Simulation summary

formula; symmetry; case; method; remark; result; measured
cubic In2Ge2O7; -; (001) plane strained biaxially by +2.4%; DFT-PBEsol; -; electron effective mass 0.16 m_e; -
CoRu3; R-3m; on the lattice of CoCu3; DFT-PBE; -; "mean distance to the nearest neighbour 2.507 Å; mean distance from the Ru site to its 12 nearest neighbours 2.552 Å"; -
WTa2; Fmmm; -; EAM (force field); -; lowest optical phonon at the zone centre (negative if imaginary) 76.08 cm⁻¹; -
cubic AuAl3; Fm-3m; -; DFT-PBE; doubtful; density of states within about 0.2 eV of the Fermi level 0.332 states/eV per atom; -
tetragonal K2Ni6O7; P42/mnm; -; PBE+U; -; volume 12 Å³/atom; -
Sc3In2N5; R-3m; -; DFT-PBEsol; -; electron effective mass 0.60 m_e; -
trigonal MgZn2S3; P3m1; (0001) biaxial strain, ε∥ = +3%, ε⊥ = 0; mBJ; -; calculated smallest direct gap 3.864 eV; -
monoclinic Hf2ZrWC4; C2/m; (100) plane strained biaxially by -0.5%; DFT (r2SCAN); -; "longest distance from Zr to its first shell of neighbours 2.300 Å; strain normal to the (100) plane 0.301 %"; -
orthorhombic K4Li2AsP; Amm2; (001) plane strained biaxially by -3%; optB88-vdW; -; volume 28 Å³/atom; -
orthorhombic Mg7PbSe6Te2; Amm2; under uniaxial strain of -2.4% in the [001] direction; PET-MAD-S 1.6 (machine-learned potential); -; volume 29 Å³/atom; -
orthorhombic MgZnO2; Pmc21; +1.6% [100] uniaxial strain, lateral dimensions fixed; DFT (LDA); -; electron effective mass 0.27 m_e; -
NbVO4; P-6m2; -; PBE+D3(BJ); -; "density of states within about 0.2 eV of the Fermi level 0.483 states/eV per atom; largest spin moment on one atom 0.611 μB"; -
tetragonal Au5HCl4; I4/mmm; under 4.5 GPa; rVV10; -; calculated band gap 0.2 eV; -
hexagonal CoAg; P-6m2; -; DFT (r2SCAN); -; "density of states within about 0.2 eV of the Fermi level 0.476 states/eV per atom; mean Fermi velocity 5.703 10⁵ m/s; spin polarisation near the Fermi level -47.29 %; largest spin moment on one atom 1.957 μB"; -
rhombohedral CaSnF6; R-3; -; DFT-PBE; -; "density 3.059 g/cm³; mean distance to the nearest neighbour 2.035 Å; lattice constant a 5.884 Å; lattice constant c 14.82 Å; mean distance from the Ca site to its 6 nearest neighbours 2.274 Å"; -
tetragonal B2NP; P-4m2; -; PET-OMAD-S (machine-learned potential); -; lowest optical phonon at the zone centre (negative if imaginary) 398.7 cm⁻¹; -
LT-TiPtGe; -; under uniaxial strain of +2.4% in the [001] direction; LAK; -; volume 18 Å³/atom; -
tetragonal TaNbRu2; I4/mmm; under 5 GPa; PET-MAD-S 1.6 (machine-learned potential); doubtful: it relaxed to a cell whose proportions differ from the given one's by over 8%; volume 15 Å³/atom; -
M'-type LuTaO4; -; -; DFT (r2SCAN); -; "lattice constant a 5.068 Å; lattice constant b 5.423 Å; lattice constant c 5.251 Å; density 9.719 g/cm³; mean distance to the nearest neighbour 1.972 Å; β of the conventional cell 96.13 °"; "a = 5.237, b = 5.424, c = 5.058 Å (M'-type fergusonite, P2/a, ceramic, P2/a setting, powder XRD, on the paper's own axes); LuTaO4 (phase not stated): density 9.75 g/cm³"
cubic LiBaLuTeO6; F-43m; in the LiBaPrTeO6 lattice; DFT (r2SCAN); -; calculated smallest direct gap 3.647 eV; -
wurtzite GaN; -; -; GW (G₀W₀@PBE); -; calculated band gap 2.9 eV; band gap 3.4 eV (hexagonal)
rhombohedral InSbTe3; R3m; -; DFT (LDA); -; volume 30 Å³/atom; -
Pb2SiC; Pmm2; -1.2% uniaxial strain along [001]; SCAN; -; "density of states within about 0.2 eV of the Fermi level 0.326 states/eV per atom; mean Fermi velocity 8.951 10⁵ m/s"; -
rhombohedral LaScBi2O6; R3; -; r²SCAN+rVV10; -; calculated smallest direct gap 3.438 eV; -
hexagonal TaN; P63/mmc; (0001) plane strained biaxially by -1.5%; r²SCAN+rVV10; -; volume 10 Å³/atom; unstrained TaN (P63/mmc): volume 9.89 Å³/atom (diffraction)
kyanite (Al2SiO5); -; -; DFT-PBE; -; calculated smallest direct gap 5.502 eV; band gap 9.4 eV (kyanite, 300 K, normal-incidence specular reflectance)
hexagonal TaAl2; P6222; under 12 GPa; AM05; -; density of states within about 0.2 eV of the Fermi level 0.669 states/eV per atom; -
TaAs2; C2/m; -; PET-OMAD-S+D3(BJ) (machine-learned potential); -; volume 17 Å³/atom; -
tetragonal CaHf2W2S6; P4/mmm; in the BaHf2W2S6 lattice; revPBE; -; density of states within about 0.4 eV of the Fermi level 0.297 states/eV per atom; -
orthorhombic CrNbO4; Cmmm; -; LAK; -; magnetic moment 0.5 μB/atom; -
tetragonal ZnHgI4; P-4m2; -; PBE+D3(BJ); -; volume 38 Å³/atom; -
Sn2SeS; -; sheet; rev-vdW-DF2; -; ionization potential 4.4 eV; -